| Crystal | Space group | Functional | Remark | Result | experimental value |
|---|---|---|---|---|---|
| CoS2 | Pa-3 | DFT-r2SCAN | - | max. atomic moment 1.05 μ_B; saturation magnetic polarisation Js 0.28 T; absolute value of the spin polarization at EF 100 %; FM stabilisation energy against the most favourable competing order 68 meV per magnetic atom | ordered moment 0.85 μB (for Co, neutron diffraction), saturation moment per atom 0.31 μB |
| cubic Ni₃MnO₄ | Pm3̄m | r²SCAN+U | - | max. atomic moment 4.16 μ_B; saturation magnetic polarisation Js 0.00 T; FM stabilisation energy against the most favourable competing order -84 meV per magnetic atom | - |
| hexagonal Sc₆IrAlSn | P6̄ | DFT-r2SCAN | - | max. atomic moment 0.27 μ_B; saturation magnetic polarisation Js 0.14 T; absolute value of the spin polarization at EF 36 %; FM stabilisation energy against the most favourable competing order 5.3 meV per magnetic atom | - |
| hexagonal ZrCuBe | P6₃/mmc | DFT-r2SCAN | - | max. atomic moment 0.20 μ_B; saturation magnetic polarisation Js 0.14 T; absolute value of the spin polarization at EF 10 %; FM stabilisation energy against the most favourable competing order 14 meV per magnetic atom | - |
| tetragonal Rh₂IrPt₄Cu₂ | I4mm | DFT-PBEsol | the magnetic order is undecided | max. atomic moment 0.38 μ_B; saturation magnetic polarisation Js 0.00 T; absolute value of the spin polarization at EF 0.0 %; FM stabilisation energy against the most favourable competing order -1 meV per magnetic atom | - |
| tetragonal Sr₃Ti₄P₂O₆ | P4/mbm | DFT-r2SCAN | the magnetic order is undecided | max. atomic moment 0.36 μ_B; saturation magnetic polarisation Js 0.05 T; absolute value of the spin polarization at EF 20 %; FM stabilisation energy against the most favourable competing order 0.5 meV per magnetic atom | - |
| tetragonal Cu₂CrSnS₄ | I4̄2m | r²SCAN+rVV10 | - | max. atomic moment 3.24 μ_B; saturation magnetic polarisation Js 0.00 T; absolute value of the spin polarization at EF 0.0 %; FM stabilisation energy against the most favourable competing order -14 meV per magnetic atom | - |
| tetragonal CrS | P4₂/mmc | DFT-r2SCAN | - | max. atomic moment 3.31 μ_B; saturation magnetic polarisation Js 0.00 T; FM stabilisation energy against the most favourable competing order -28 meV per magnetic atom | CrS (monoclinic, C2/c): ordered moment 3.4 μB (for Cr, neutron diffraction) |
| rhombohedral AgCrSe₂ | R3m | DFT-r2SCAN | - | max. atomic moment 2.93 μ_B; saturation magnetic polarisation Js 0.00 T; FM stabilisation energy against the most favourable competing order -2 meV per magnetic atom | ordered moment 2.7 μB (for Cr, neutron diffraction), saturation moment per atom 0.7 μB (hexagonal delafossite-type, polar R3m, single crystal, in a saturating field, pulsed-field magnetization) |
| tetragonal LaScGe | I4/mmm | r²SCAN+rVV10 | - | max. atomic moment 0.26 μ_B; saturation magnetic polarisation Js 0.15 T; absolute value of the spin polarization at EF 60 %; FM stabilisation energy against the most favourable competing order 23 meV per magnetic atom | - |
| trigonal WNiSi | P3m1 | DFT-r2SCAN | the magnetic order is undecided | max. atomic moment 0.43 μ_B; saturation magnetic polarisation Js 0.12 T; absolute value of the spin polarization at EF 8 %; FM stabilisation energy against the most favourable competing order 1.9 meV per magnetic atom | - |
| tetragonal TaFe₂ | I4/mmm | DFT-r2SCAN | - | max. atomic moment 2.36 μ_B; saturation magnetic polarisation Js 1.05 T; absolute value of the spin polarization at EF 10 %; FM stabilisation energy against the most favourable competing order 13 meV per magnetic atom | - |